Calculated properties

| compound | space group | case | functional | remark | result | experiment |
|---|---|---|---|---|---|---|
| La2O3 (lanthanum oxide) | Pbcn | (100) facet | r²SCAN | - | E_vac − E_VBM 3.92 eV | - |
| cesium hafnium zirconium nitride CsHf8Zr4N16 | R-3m | - | GGA-PBEsol | - | mean surface energy of the equilibrium morphology 0.41 J m⁻²; fraction of the Wulff shape covered by the predominant {hkl} family 80 %; flatness of the crystal's equilibrium form 8.2; equilibrium crystal shape (ECS) elongation 1; Wulff crystal sphericity 0.48 | - |
| cobalt manganese molybdenum nitride CoMnMoN3 | Cm | - | r²SCAN | - | largest atom-resolved magnetic moment 3.37 Bohr magnetons; net magnetization 0.00 T; magnitude of the spin polarisation P at the Fermi energy 0.00 %; magnetic energy difference ΔE = E_other − EFM (lowest-energy other order) -109 meV per magnetic atom | - |
| Hf2MnHg2 intermetallic | I4/mmm | - | r²SCAN | - | largest atom-resolved magnetic moment 2.57 Bohr magnetons; net magnetization 0.00 T; magnitude of the spin polarisation P at the Fermi energy 0.00 % | - |
| titanium aluminum germanide TiAl2Ge | I4/mmm | - | r²SCAN | - | net magnetic moment μ 0.00 μ_B/atom | - |
| barium yttrium hafnium nitride BaYHf2N4 | R-3m | - | r²SCAN | - | calculated density 9.31 g/cm3; energy above the lowest-energy combination of other phases 36 meV/atom; cohesive energy (E_coh) 6.50 eV/atom; density of states at the Fermi level 0.18 per eV per atom | - |
| Cr2B (dichromium boride) | I4/mcm | (111) facet, nonmagnetic calculation | r²SCAN | - | specific surface energy 3.92 J m⁻² | - |
| MnSi2 (manganese disilicide) | P4/mmm | (001) facet | r²SCAN | - | electron work function 4.97 eV | - |
| K2NiF4-type dicalcium silicate | - | - | r²SCAN | - | bulk modulus 172 GPa | Ca2SiO4 (P21/c): bulk modulus = 103 GPa (powder) |
| CaCd3Sb4O14 | R-3m | - | HSE | - | computed smallest direct band-gap energy Eg,dir 2.56 eV; computed band gap with SOC 2.30 eV | - |
| Sc2GeSe | P4/nmm | - | r²SCAN | - | calculated density 4.80 g/cm3; energy above the lowest-energy combination of other phases 62 meV/atom; cohesive energy (E_coh) 4.98 eV/atom; density of states at the Fermi level 0.26 per eV per atom | - |
| AcAsSe(001) surface | Pnma | - | r²SCAN | - | specific surface energy 0.46 J m⁻² | - |
| potassium calcium fluoride K2CaF4 | I4/mmm | - | HSE | - | computed band-gap energy 8.02 eV | - |
| Sc2Ni7 intermetallic | R-3m | - | r²SCAN | - | average formation energy E_f for a vacancy set 1.44 eV | - |
| LiCaLaTeO6 | Pc | - | r²SCAN | - | E_form -2.55 eV/atom | - |
| Ga7AlP8 | F-43m | V on Ga's site | the study of a defect (r2SCAN, against HSE06's band edges) | - | ΔEf of the defect at midgap under optimal growth conditions for its formation 1.44 eV | - |
| FeSi22O44(PO4) | P1 | - | HSE | - | computed band-gap energy 4.97 eV | - |
| β-GaS | P63/mmc | - | DD-r2SCANH with spin-orbit coupling | - | DD-r2SCANH minimum direct gap minus fundamental gap 0.31 eV | - |
| potassium palladium selenide KPdSe | P2_1/c | neutral vacancy on the selenium sublattice, Se-rich regime | r²SCAN | - | formation enthalpy 3.32 eV | - |
| W6TeI10 | R32 | - | r2SCAN+rVV10 | - | net magnetic moment μ 0.00 μ_B/atom | - |
| Li3Cd2SbO6 | Fddd | - | r²SCAN | - | high-frequency dielectric constant ε∞ (r2SCAN) 4.02 | - |
| iron cobalt gallium telluride Fe18CoGa4Te4 | P4/mmm | double counting: fixed, kelvin: 600 | r2SCAN+DMFT at 600 K with a fixed double counting | - | smaller of the magnetic-ion shares of the valence and conduction band edge states in DMFT, taken as 0 when no gap exists or a wide band sets it 0.00 % | - |
| thorium iron iodide Th2Fe2I | P6_3/mmc | - | r²SCAN | the magnetic order is undecided | largest atom-resolved magnetic moment 2.27 Bohr magnetons; net magnetization 0.00 T; magnitude of the spin polarisation P at the Fermi energy 0.00 %; magnetic energy difference ΔE = E_other − EFM (lowest-energy other order) -2 meV per magnetic atom | - |
| Mn2FeAl intermetallic | Imm2 | - | r²SCAN | - | E_form -0.16 eV/atom | - |